Simulation summary

HSEsol predicts that Nb3Mo3RuIr (Pmm2) has a volume of 15.6 Å³/atom.
PBEsol predicts that TiPd7 (I4/mmm) (+2.4% biaxial strain in the (100) plane) has a volume of 14.7 Å³/atom.
revTPSS predicts that LaCuSn3 (I4mm) has a volume of 24.4 Å³/atom.
HSE12 predicts that VRh3 (Pm-3m) (-0.75% uniaxial strain along [111]) has a volume of 13.1 Å³/atom. In the lab, unstrained VRh3 (Pm-3m) shows a volume of 13.55 Å³/atom (diffraction).
GAM gives PbTe (P6_3/mmc) (+1.6% uniaxial strain along [11-20]) a volume of 39.5 Å³/atom. In experiments on unstrained PbTe (Fm-3m), the volume is 33.61 Å³/atom (298 K, diffraction).
PBE0 gives Mg2SiO4 (Cmc2_1) (at 15 GPa) a volume of 8.1 Å³/atom. Experiment gives Mg2SiO4 (Pnma) at ambient pressure a volume of 10.34 Å³/atom (296 K, diffraction).
LDA gives Hf3TaC4 (Cmmm) a volume of 11.7 Å³/atom.
LDA gives LiScAuAl (F-43m) a volume of 15.7 Å³/atom.
PBEsol predicts that Au2Cu2Sn (I4mm) has a volume of 16.1 Å³/atom.
optB88-vdW gives SbBN2 (P-4m2) (remark: doubtful: it relaxed to a cell whose proportions differ from the given one's by over 8%) a volume of 11.0 Å³/atom.
PBE0-1/3 predicts that LiCuIn2Te2Se2 (Fmm2) has a volume of 28.2 Å³/atom.
r²SCAN predicts that Mg2TiTaN4 (P2/m) has a volume of 10.1 Å³/atom.